{"formula": "PbGa2CdO6", "sg": "R-3, rhombohedral", "case": "at 3 GPa", "xc": "PET-OMat-S (machine-learned potential)", "volume per atom [Å³ per atom]": 13.4}
{"formula": "CdZn3S4", "sg": "P3m1", "xc": "DFT (PBE)", "lattice parameter a [Å]": 3.923, "unit cell dimension c [Å]": 12.96, "density ρ [g/cm^3]": 4.200, "mean nearest-neighbor separation [Å]": 2.378}
{"formula": "FeNaF3", "sg": "Cmcm, orthorhombic", "xc": "DFT (PBEsol)", "volume per atom [Å³ per atom]": 11.5, "experimental value": "volume = 11.95 Å³/atom (300 K, diffraction)"}
{"formula": "MgCa3LiB3N6", "sg": "R-3m, rhombohedral", "case": "+3.6% biaxial strain in the (0001) plane", "xc": "r2SCAN meta-GGA", "volume per atom [Å³ per atom]": 12.6}
{"formula": "Ge2SbScSe5", "case": "atomically thin sheet", "xc": "DFT (PBEsol)", "remark": "doubtful", "conduction band minimum below the vacuum level [eV]": 4.15}
{"formula": "anatase TiO2", "sg": "I41/amd", "case": "+1% uniaxial strain along [110]", "xc": "DFT (PBEsol)", "volume per atom [Å³ per atom]": 11.4, "experimental value": "unstrained TiO2 (I41/amd): volume = 11.36 Å³/atom (diffraction)"}
{"formula": "cubic Rb2Se", "xc": "DFT (PBE)", "total (electronic + ionic) dielectric constant": 6.4}
{"formula": "8H-ZnS", "case": "started as P63mc (form 1)", "xc": "DFT (PBE)", "remark": "without LO-TO splitting", "highest Γ-point phonon frequency [1/cm]": 327, "experimental value": "ZnS (F-43m): highest zone-centre phonon = 277 cm⁻¹ (Raman scattering at room temperature)"}
{"formula": "Co2Sr", "sg": "Fd-3m, cubic", "xc": "r2SCAN meta-GGA", "softest optical mode frequency at q = 0 (negative if unstable) [1/cm]": 24.65}
{"formula": "Mg3Zn2O5", "sg": "C2/m", "case": "-0.8% biaxial strain in the (001) plane", "xc": "DFT (PBE)", "energy relative to the unstrained structure [meV atom⁻¹]": 1.279, "average in-plane stress (tensile positive) [GPa]": -2.406}
{"formula": "AlInCu2O4", "sg": "P-3m1, trigonal", "xc": "DFT (PBE)", "electron effective mass [m_0]": 0.53}
{"formula": "LiYSi", "sg": "P-62m, hexagonal", "xc": "DFT-LDA", "remark": "doubtful", "density of states within about 0.2 eV of the Fermi energy [states/eV per atom]": 0.106}
{"formula": "SnGeSb4Te8", "case": "sheet", "xc": "HSE06 hybrid DFT", "remark": "doubtful: the k-points may have missed a band edge, or a crossing of bands", "ionization potential [eV]": 5.33}
{"formula": "corundum-type In2O3", "sg": "R-3c, rhombohedral", "case": "+1% biaxial strain in the (0001) plane", "xc": "PET-OMAD-S (machine-learned potential)", "energy relative to the unstrained structure [meV atom⁻¹]": 2.200, "average in-plane stress (tensile positive) [GPa]": 2.812}
{"formula": "Ga2InAs2Sb", "sg": "P3m1, trigonal", "xc": "DFT (PBEsol)", "bulk modulus [GPa]": 55}
{"formula": "Sn2SSe", "sg": "Pmn21", "xc": "vdW-DF", "volume per atom [Å³ per atom]": 30.4}